Mg4NiGe (Cmce) | a learned potential, on a structure that the potential relaxed and DFT didn't | volume by a learned potential, on a structure that it relaxed and DFT didn't 20.10 Å³ per atom | formation energy by a learned potential, on a structure that it relaxed and DFT didn't -0.124 eV per atom | energy above rivals by a learned potential, on a structure that it relaxed and DFT didn't 116 meV per atom
ScZrTc4 (P63mc), (20-23) surface | r2SCAN | surface energy 2.7 J/m2
Sc$_8$O$_5$N (Pmmm, no. 47), spin-orbit: if heavy | r2SCAN | logarithmic mean energy of the phonons that couple in r2SCAN, with any correction for spin-orbit coupling 31.1 meV | London penetration depth without defects in r2SCAN, with any correction for spin-orbit coupling 81 nm | coherence length without defects in r2SCAN, with any correction for spin-orbit coupling 268 nm | spread of the superconducting gap over the Fermi surface in r2SCAN, with any correction for spin-orbit coupling 38 % | product of λ and the phonons' mean square energy in r2SCAN, with any correction for spin-orbit coupling 555 meV² | thermodynamic critical field at 0 K 12 mT
TbYSe$_2$ (R$\bar{3}$m, no. 166) | isotropic Eliashberg theory in r2SCAN | superconducting temperature by isotropic Eliashberg theory 5.3 K
HgGa$_4$As$_4$Te (P1, no. 1), (101) surface | r2SCAN+rVV10 | surface energy 0.7 J/m2
La3InPo6 (Cmc21) | r2SCAN | shear modulus 15 GPa | Young's modulus 38 GPa
LiV2O5 (Cmc21) | r2SCAN+U | volume 12 Å³/atom; vs observed: LiV2O5 (Cmcm): volume 12.53 Å³/atom (diffraction)
CoNiP$_4$ (P2$_1$2$_1$2, no. 18), spin-orbit: if heavy | phonons alone in r2SCAN, at 300 K | phonon-limited resistivity at 300 K in r2SCAN, with any correction for spin-orbit coupling 56.98 μΩ cm | mean free path of electrons at 300 K in r2SCAN, with any correction for spin-orbit coupling 4.7 nm